First-principles data

Crystal  Symmetry  System  Functional  Remark  Calculated band gap Eg [eV]  lab value
delafossite AgRhO2  R-3m  (11-20) face, 6.2 Å film  GGA-PBE  doubtful: the gap is so narrow that the bands may be crossed or inverted  0.11  bulk AgRhO2 (R-3m): band gap 1.7 eV (powder, diffuse reflectance)
Ga3 Se1 Te2  C2/m  -  r2SCAN+D3(BJ)  -  1.25  Ga3 Se1 Te2 (alloy, C2/m): band gap 1.78 eV (nanostructure, room-temperature photoluminescence)
Ca1 F2  -  (010) film, about 7 Å thick, with Cl for the outermost F  HSEsol  -  7.47  -
hexagonal close-packed Ni  -  (10-10) face, 8.6 Å film  r²SCAN  -  0.00  bulk Ni (phase not stated): band gap 0 eV (a metal, no gap)
MgZnSc4N4F4  F-43m  -  HSEsol  -  2.93  -
Al5 As3 Sb2  Cm  -  GGA-PBEsol  -  1.00  -
monoclinic BaBiO3  C2/m  -  MS2  -  0.00  -
Sn1 Te2 Zn1  R3m  sheet, 2 layers  HSE06@PBE  -  0.94  -
As2 Ni2 Sr1  I4/mmm  (100) face, 4.2 Å film  GGA-PBE  -  0.00  bulk As2 Ni2 Sr1 (I4/mmm): band gap 0 eV (a metal, no gap)
Bi1 Sb1 Te3  R3m  sheet, 1 layer  PBE+D3  -  0.89  -
w-BN  -  (11-20) face, 6.4 Å film  HSE06@PBE  -  5.05  bulk BN (hexagonal, P63/mmc): band gap 5.8 eV (298 K)
Bi1 Li1  P4/mmm  -  optB86b-vdW  -  0.00  band gap 0 eV (a metal, no gap)
CaCl2  Fm-3m  (111) surface, 11.5 Å film  PW91  -  5.11  bulk CaCl2 (Pnnm): band gap 10.5 eV (single crystal, XPS and quantum yield)
Hf1 O4 Zr1  Pmmn  -  GGA-PBEsol  -  4.17  -
Mo1 O4 W1  Cm  -  GGA-PBE  -  0.81  -
AlBN2  -  (11-20) film, about 7 Å thick (on the ordered crystal's own axes), with Ga for the outermost Al  GGA-PBE  -  2.02  -
Al2 Ga1 O6 Ti1  R3  -  WC  -  0.00  -
C1 Hf5 N4  I4/m  -  GGA-PBEsol  -  0.00  -
Ba2 Nb1 O6 Y1  Fm-3m  -  HSE06@PBE  -  4.88  band gap 3.8 eV (powder, diffuse reflectance)
Bi1 Na3  -  (10-10) film, about 9 Å thick  MS2  -  0.00  -
Ge1 O4 Si1  Cmmm  (100) face, 15.3 Å film  WC  -  2.33  -
Be1 Cl2  P-3m1  -  HSE06@PBE  -  7.19  -
rutile WO2  -  (001) face, 6.8 Å film  LDA+SOC  -  0.00  -
Al2 In1 O6 Sc1  R3  -  LAK  -  4.29  -
hexagonal close-packed Ir  -  (11-20) face, 5.5 Å film  GGA-PBE  -  0.00  bulk Ir (phase not stated): band gap 0 eV (metallic, no gap)
Al1 Ga1 In2 O6  R3  -  DFT-LDA  -  2.09  -
open-framework Si (Si24)  -  (001) face, 12.8 Å film, hydrogen-capped  GGA-PBEsol  -  0.48  bulk Si (Si24, orthorhombic, Cmcm): band gap 1.3 eV (direct, approximate value)
H1 Na1 S1  P21/m  -  r2SCAN+D4  -  4.02  -
Au1 In2 Ni3  I4mm  -  r²SCAN  -  0.00  -
cubic NaTaO3  -  -  GGA-PBE  -  2.39  NaTaO3 (perovskite, Pnma): band gap 4.0 eV (powder, diffuse reflectance)
Ge  P43212  (001) face, 8.9 Å film, hydrogen-capped  HSE06@PBE  -  1.80  -
MgPbSSe  R3m  (11-20) surface, 6.1 Å film  HSE06@PBE  -  1.40  -